First-principles data

hybrid DFT (HSE06) predicts that Ag₂InSnSb₂ in Cm (remark: doubtful: the k-mesh, or the interpolation on it, may be too coarse) has a density of electronic states g(E) within roughly 0.4 eV on either side of the Fermi level of 0.357 states/eV per atom and an ω_max(Γ) of the simulation cell of 149.6 cm⁻¹.

AM05 predicts that Cr₂MoCo in Fm-3m (remark: doubtful) has a density of electronic states g(E) within roughly 0.4 eV on either side of the Fermi level of 1.145 states/eV per atom, a spin polarisation near the Fermi level of 42.81 % and a highest spin moment of any atom of 1.125 μB.

r²SCAN+SOC predicts that VAu₄ in C2/m has a density of electronic states g(E) within roughly 0.4 eV on either side of the Fermi level of 0.493 states/eV per atom, a highest spin moment of any atom of 2.252 μB and a magnitude of the largest atomic orbital magnetic moment of 0.033 μB. As measured, VAu4 (I4/m) has an ordered moment of 1 μB (for V, pulsed-field magnetization).

MS0 predicts that WSe3 in Imma has a density of electronic states g(E) within roughly 0.4 eV on either side of the Fermi level of 0.532 states/eV per atom.

r²SCAN+D3(BJ) predicts that NbV₅ in C2/m has a density of electronic states g(E) within roughly 0.4 eV on either side of the Fermi level of 1.485 states/eV per atom.

SCAN predicts that Au in Im-3m has a density of electronic states g(E) within roughly 0.4 eV on either side of the Fermi level of 0.269 states/eV per atom.

SCAN predicts that Nb₃Pd in Pm-3n has a density of electronic states g(E) within roughly 0.4 eV on either side of the Fermi level of 1.041 states/eV per atom.

TM predicts that ScTiB4 in P6/mmm (2 + 2 superlattice) has a density of electronic states g(E) within roughly 0.4 eV on either side of the Fermi level of 0.226 states/eV per atom.

DFT (LDA) gives V₂Ir₃Al in P4/mmm a density of electronic states g(E) within roughly 0.4 eV on either side of the Fermi level of 0.782 states/eV per atom.

optPBE-vdW gives Ba₂Bi₃ in C2/m a density of electronic states g(E) within roughly 0.4 eV on either side of the Fermi level of 0.456 states/eV per atom.

DFT (r2SCAN) gives K₄Cu₃Ag in Pmm2 a density of electronic states g(E) within roughly 0.4 eV on either side of the Fermi level of 0.361 states/eV per atom and an ω_max(Γ) of the simulation cell of 239.2 cm⁻¹.

hybrid DFT (HSE06) predicts that Zr2VMn in R-3m (on the lattice of Zr2VW) has a density of electronic states g(E) within roughly 0.4 eV on either side of the Fermi level of 0.624 states/eV per atom, a spin polarisation near the Fermi level of -17.82 % and a highest spin moment of any atom of 4.398 μB.

BEEF-vdW gives Ta₂CSe₂ in C2/m a density of electronic states g(E) within roughly 0.4 eV on either side of the Fermi level of 0.213 states/eV per atom.

DFT (r2SCAN) gives BaSrCuO2Se in I4/mmm a density of electronic states g(E) within roughly 0.4 eV on either side of the Fermi level of 0.321 states/eV per atom.